## AgSn2 [I4/mcm, no. 140]
DFT (LDA) results
formation energy: -0.03 eV per atom

## zinc-blende MgSe [F-43m], +1% biaxial strain in the (110) plane
DD-r2SCANH results
calculated minimum direct band gap: 4.342 eV
observed: unstrained MgSe (zinc blende, F-43m): band gap = 4.05 eV (300 K)

## C4SiGe5 [Cm, no. 8]
DFT-PBEsol results
bulk modulus K: 138 GPa

## Ca2CdO3 [Immm, no. 71]
SevenNet-0 (machine-learned potential) results
volume per atom: 14.0 Å^3/atom

## wurtzite InP [P63mc], -2.4% uniaxial strain along [11-20]
DFT-PBEsol results
lowest ω_opt(Γ) (< 0 if imaginary): 48.80 cm-1

## thortveitite (Sc2Si2O7), +1.2% isotropic strain within the (001) plane
DFT-PBEsol results
volume per atom: 11.6 Å^3/atom
observed: unstrained Sc2Si2O7 (C2/m): volume = 11.47 Å³/atom (diffraction)

## Si3GeO8 [C2, no. 5]
M05-2X results
calculated VBM–CBM gap: 10.21 eV

## BaSn2S3 [C2/c, no. 15]
PET-OMat-S (machine-learned potential) results
G_Hill: 8.14 GPa
modulus of elasticity (Hill average): 21.38 GPa
ν (Hill average): 0.313
vL (polycrystal): 2.776 km s⁻¹
polycrystalline shear wave velocity: 1.449 km s⁻¹
θD from the mean sound velocity: 149.6 K

## AgAu2TeSe3I [Cm], +3% uniaxial strain along [001]
rev-vdW-DF2 results
remark: doubtful: it relaxed to a cell whose proportions differ from the given one's by over 8%
lowest ω_opt(Γ) (< 0 if imaginary): 14.99 cm-1

## TeBr3 [Cm, no. 8]
r2SCAN+D3(BJ) results
calculated minimum direct band gap: 2.313 eV

## NaAg3HfS4 [P-43m]
DFT-HSE06 results
calculated minimum direct band gap: 2.986 eV

## Cr2InB2 [Cmmm, no. 65]
DFT-HSE06 results
mean density of states in a window of roughly ±0.2 eV centred on EF: 0.497 states/eV per atom
G_Hill: 90.20 GPa
modulus of elasticity (Hill average): 236.6 GPa
ν (Hill average): 0.312
vL (polycrystal): 6.588 km s⁻¹
polycrystalline shear wave velocity: 3.446 km s⁻¹